CsNa2RhCl6 in R-3 (at 6 GPa) was studied in PBEsol (remark: without LO-TO splitting), where its ω_max(Γ) equals 354 cm⁻¹. SiSe2 in No. 72 (at 4 GPa) was studied in r²SCAN+D3(BJ), where its mean atomic volume equals 23.5 Å³ per atom. Measurements on SiSe2 (Ibam) at ambient pressure find a volume of 28.25 Å³/atom (diffraction). Ac4SeS3Br4 in I-42m was studied in HSE06, where its calculated E_gap equals 3.85 eV. Y2O2S in No. 194 was studied in r2SCAN, where its mean atomic volume equals 16.5 Å³ per atom. LaMgGa2Al in No. 119 was studied in HSE06, where its lowest zone-center optical phonon frequency (negative if imaginary) equals 78.77 cm⁻¹. CsKIn2O2 in Cm was studied in PBEsol, where its mean atomic volume equals 24.9 Å³ per atom. Within RS-DDH+SOC, KCaI2Br in No. 1 is found to have a calculated E_gap of 6.19 eV. Within LDA, MgZnO2 in No. 141 (at 2.5 GPa) is found to have a mean atomic volume of 9.1 Å³ per atom. Within PET-OMat-S (machine-learned potential), BaY in P-6m2 is found to have a mean atomic volume of 42.8 Å³ per atom. Within PBE0, stannite Cu2HgGeS4 in No. 121 (ε_biax = -1% in the (110) plane) is found to have a calculated E_gap of 1.77 eV. Measurements on unstrained Cu2HgGeS4 (high-temperature orthorhombic, Pmn21) find a band gap of 1.6 eV. Within PET-OMAD-S+D3(BJ) (machine-learned potential), AlZn3GaSe6 in R3m (remark: without LO-TO splitting) is found to have an ω_max(Γ) of 362 cm⁻¹. Within LAK, Cs2FeCdC6N6 in No. 225 (at 4 GPa) is found to have a mean atomic volume of 18.5 Å³ per atom. Within r2SCAN, Sc2TiZnN in No. 123 is found to have a length of lattice vector a of 4.356 Å, a lattice parameter c of 4.137 Å, a volumetric mass density of 4.595 g/cc, an avg. NN distance r_NN of 2.299 Å and an average distance from Zn to its 12 nearest neighbors of 3.029 Å. Within PBEsol, YCu3Ge in No. 99 (constrained to the YPt3Ge lattice) is found to have a phonon resistivity ρ_ph perpendicular to c at T = 300 K of 61.53 μΩ·cm, a c-axis resistivity due to electron-phonon scattering at 300 K of 60.35 μΩ·cm, an electron-phonon coupling strength λ of 1.224 and an electronic mean free path at T = 300 K of 2.079 nm. HgSnBiAs in No. 24 was studied in PBEsol, where its near-Fermi-level density of states (DOS, window half-width ≈ 0.4 eV) equals 0.226 states/eV per atom and its excess enthalpy over a mechanical mixture of I-42d HgSnAs2 and I-42d HgSnBi2 equals 27.00 meV/atom. RbTaF6 in No. 225 (under uniaxial strain of -1% in the [001] direction) was studied in r2SCAN, where its static ε_r equals 3.4.